Task: estimate the r2SCAN+rVV10 result for monoclinic Cs1 Fe2 Se4 Tl1 [No. 8].
Answer: total magnetic moment per atom 0.0 μB per atom

Task: estimate the r2SCAN+rVV10 result for orthorhombic rubidium hydroxide [No. 36].
Answer: crystal density 3.73 g/cm³, decomposition energy ΔE$_{d}$ (compound minus competing phases) -195 meV atom⁻¹ and cohesive energy 3.46 eV/atom
Experiment gives RbOH (P21/m) a density of 3.203 g/cm³ (284 K).

Q: What does DFT (r2SCAN) give for tetragonal B2 Os1 Sc2 [No. 127]?
A: The mean atomic volume is 13 Å^3/atom.

Q: What does hybrid DFT (HSE06) give for LiSnP [P63mc]?
A: The calculated E$_{g}$^dir is 1.33 eV.

Task: estimate the DFT (r2SCAN) result for hexagonal Cl2 Li1 Y1 [No. 194] (no spin).
Answer: shear modulus μ 33 GPa and Young's modulus 80 GPa

Q: What does r2SCAN+U give for tetragonal Al1 Mo1 O9 P2 [No. 108]?
A: The crystal density is 3.18 g/cm³ and the decomposition energy ΔE$_{d}$ (compound minus competing phases) is -10 meV atom⁻¹.

Q: What does DFT (r2SCAN) give for orthorhombic Co2 Gd1 Ni4 Si4 [No. 38]?
A: The shear modulus μ is 94 GPa and the Young's modulus is 242 GPa.

Q: What does DFT-PBE give for orthorhombic copper thiochromite [No. 65]?
A: The maximum local magnetic moment is 2.86 Bohr magnetons, the spontaneous magnetization is 0.00 T, the modulus of the electron spin polarization P(E$_{F}$) is 0.0 % and the E(lowest non-FM order) − E(FM) is -63 meV per magnetic atom.
In the lab, CuCr2S4 (normal spinel, Fd-3m) shows a saturation moment per atom of 0.654 μB.

Task: estimate the hybrid DFT (HSE06) result for BiSCl [Pnma].
Answer: calculated E$_{g}$^dir 2.80 eV
Experiment gives it a band gap of 1.89 eV (experimental value quoted from Springer Materials).

Task: estimate the DFT (r2SCAN) result for rhombohedral Cs2 Cu3 F12 Zr1 [No. 166].
Answer: total magnetic moment per atom 0.1 μB per atom

Q: What does DFT (r2SCAN) give for orthorhombic Pt1 Ti1 [No. 63] (no spin)?
A: The mean atomic volume is 16 Å^3/atom.
In the lab, Pt1 Ti1 (Pm-3m) shows a volume of 16.26 Å³/atom (diffraction).

Task: estimate the hybrid DFT (HSE06) result for triclinic Cl1 I1 W1 [No. 2].
Answer: calculated band gap 2.6 eV

Q: What does DFT-PBE give for hexagonal B1 Ge3 V5 [No. 193]?
A: The total magnetic moment per atom is 0.0 μB per atom.

Task: estimate the DFT (r2SCAN) result for triclinic C1 Cs1 O4 Pb1 [No. 1].
Answer: calculated band gap 1.6 eV

Task: estimate the r2SCAN+U result for gamma-sodium ferrite.
Answer: maximum altermagnetic spin splitting 0.26 eV, mean altermagnetic spin-splitting energy ⟨ΔE⟩ 0.026 eV and energy of the lowest non-altermagnetic order relative to the lowest altermagnetic order 131.5 meV per magnetic atom

Q: What does DFT (r2SCAN) give for rhombohedral Bi2 Ge3 Te6 [No. 166]?
A: The electronic dielectric permittivity ε$_{el}$ (r2SCAN meta-GGA) is 38.26.

Task: estimate the hybrid DFT (HSE06) result for monoclinic ordered BiIn$_{0.5}$Ga$_{0.5}$O$_{3}$ [No. 8].
Answer: calculated E$_{g}$^dir 3.82 eV

Task: estimate the r2SCANh result for LiBeN [P21/c].
Answer: total magnetic moment per atom 0.0 μB per atom

Task: estimate the DFT (r2SCAN) result for orthorhombic N4 Pu1 Sr3 [No. 42].
Answer: mean atomic volume 18 Å^3/atom

Q: What does DFT-PBE give for orthorhombic lutetium tantalate [No. 63]?
A: The total magnetic moment per atom is 0.0 μB per atom.

Q: What does r2SCAN+U+V give for monoclinic Br12 Mn3 W2 [No. 12] (element: W)?
A: The average linear-response Hubbard U (r2SCAN) is 2.77 eV and the mean extended Hubbard parameter V for metal–ligand pairs (r2SCAN, linear response) is 0.12 eV.

Q: What does DFT (r2SCAN) give for tetragonal Cs3 O4 Ta1 [No. 121]?
A: The total magnetic moment per atom is 0.0 μB per atom.

Q: What does PBEsol, at 300 K with vibrations give for trigonal B5 C1 Sc2 Ti2 [No. 164]?
A: The PBEsol volume at 300 K including vibrational effects is 10.23 Å^3/atom.

Task: estimate the DFT-PBE result for tetragonal cesium iodide [No. 139].
Answer: formation energy -1.5 eV/atom
Measurements on CsI (Pm-3m) find a formation enthalpy of -342 kJ/mol (298 K).